Simulation summary

## Ni2Al3 (space group I4/mmm)
DFT (PBEsol) results
near-Fermi-level density of states (DOS, window half-width ≈ 0.2 eV): 0.266 states/eV per atom

## Sc2HfCu (space group P4/mmm)
r²SCAN+SOC results
near-Fermi-level density of states (DOS, window half-width ≈ 0.2 eV): 0.950 states/eV per atom

## Ta2BeNb3 (space group R-3m)
DFT (PBEsol) results
near-Fermi-level density of states (DOS, window half-width ≈ 0.2 eV): 0.924 states/eV per atom

## BaNi3Li2 intermetallic (space group #191), on the lattice of BaNi3Zn2
LAK results
near-Fermi-level density of states (DOS, window half-width ≈ 0.2 eV): 0.434 states/eV per atom
spin polarisation in the vicinity of the Fermi level: -36.18 %
largest on-site spin moment: 0.195 μB

## zirconium copper sulfide (ZrCu3S4) (space group #215), on the lattice of TiCu3S4
WC results
remark: doubtful: the average over energy may be far from the value at the Fermi level itself, and can even change the other way
near-Fermi-level density of states (DOS, window half-width ≈ 0.2 eV): 0.951 states/eV per atom

## MoPAs (space group #36), -2.25% biaxial strain in the (001) plane
LAK results
near-Fermi-level density of states (DOS, window half-width ≈ 0.2 eV): 0.135 states/eV per atom

## Al8Ga intermetallic (space group #139)
AM05 results
near-Fermi-level density of states (DOS, window half-width ≈ 0.2 eV): 0.409 states/eV per atom

## Ti2S (space group P-3m1)
HSE06 hybrid DFT results
near-Fermi-level density of states (DOS, window half-width ≈ 0.2 eV): 0.299 states/eV per atom

## ordered GaP0.25As0.25Sb0.5 (space group #160), at 1.5 GPa
optB88-vdW results
near-Fermi-level density of states (DOS, window half-width ≈ 0.2 eV): 0.035 states/eV per atom

## fct CoPt, +2.4% uniaxial strain along [110]
r²SCAN+SOC results
near-Fermi-level density of states (DOS, window half-width ≈ 0.2 eV): 0.832 states/eV per atom
largest on-site spin moment: 2.166 μB
maximum absolute local orbital moment: 0.068 μB
experiment: CoPt (P4/mmm): ordered moment = 1.7 μB (for Co, on a powder)

## titanium niobium carbide (TiNb2C2) (space group #166)
HSE06 hybrid DFT results
near-Fermi-level density of states (DOS, window half-width ≈ 0.2 eV): 0.204 states/eV per atom

## LaIn intermetallic (space group #74)
HSE06 hybrid DFT results
near-Fermi-level density of states (DOS, window half-width ≈ 0.2 eV): 0.381 states/eV per atom
average v_F: 5.907 10⁵ m/s

## Cu3SbS4 (space group P-43m), +2.4% uniaxial strain along [111]
DFT-LDA results
near-Fermi-level density of states (DOS, window half-width ≈ 0.2 eV): 0.296 states/eV per atom

## Mg2PtAg intermetallic (space group #65)
TM results
remark: doubtful
near-Fermi-level density of states (DOS, window half-width ≈ 0.2 eV): 0.309 states/eV per atom
average v_F: 9.192 10⁵ m/s

## Ti3SSe3Te2 (space group P3m1)
rVV10 results
near-Fermi-level density of states (DOS, window half-width ≈ 0.2 eV): 0.430 states/eV per atom
G_VRH: 20.64 GPa
polycrystalline Young's modulus (Hill): 51.88 GPa
C11: 94.77 GPa
C12: 26.00 GPa
C13: 15.17 GPa

## Zr2PdNi3In2 intermetallic (space group #115)
SCAN+rVV10 results
near-Fermi-level density of states (DOS, window half-width ≈ 0.2 eV): 0.700 states/eV per atom